At the GGA-PBEsol level, Ba2FeTe3 (P-6) shows a largest spin moment on one atom of 3.220 μB.
According to PET-OMat-S (machine-learned potential), AgAl2SbSn2 (P-6m2) has a bulk modulus of 53 GPa.
According to r²SCAN+rVV10, SnTe4W (P3m1) has a density of 7.662 g/cm³, a mean distance to the nearest neighbour of 2.834 Å, a lattice constant a of 3.854 Å, a lattice constant c of 13.70 Å and a mean distance from the Te site to its 3 nearest neighbours of 2.835 Å.
At the rigid-ion Morse (force field) level, SnSi3O8 (P3) (remark: without LO-TO splitting) shows a highest zone-center phonon of 1082 cm-1.
At the GGA-PBE level, Ge2HfSi2Ti (F222) ((001)-plane biaxial strain: +2.4%) shows a lattice constant a of 5.165 Å, a lattice constant b of 8.834 Å, a lattice constant c of 8.819 Å, a density of 7.061 g/cm³, a mean distance to the nearest neighbour of 2.652 Å and a shortest distance from Hf to its first shell of neighbours of 2.672 Å.
Experiment gives unstrained NiSi2 (Fm-3m) a volume of 13.17 Å³/atom (diffraction). At the LDA level, CaF2-type nickel disilicide (uniaxial [111] strain of +1%) shows a volume of 12.9 Å³/atom.
Experiment gives LiH (Fm-3m) a volume of 8.16 Å³/atom (diffraction). According to GGA-PBE, NaCl-type lithium hydride has a volume of 8.2 Å³/atom.
According to GGA-PBE, MgMnO2 (C2/m) (using the CdMnO2 cell parameters) has a theoretical band gap of 0.65 eV.